First-principles data

ordered Sn0.125Si0.875C (space group Cm, No. 8), under +1.5% shear between [001] and [010] / LAK / calculated direct band gap 2.433 eV
baddeleyite-type NbNO (space group P21/c), +3% biaxial strain in the (001) plane / r2SCAN+rVV10 / calculated band-gap energy 1.9 eV; vs expt.: NbNO (P21/c): band gap 2.1 eV (film)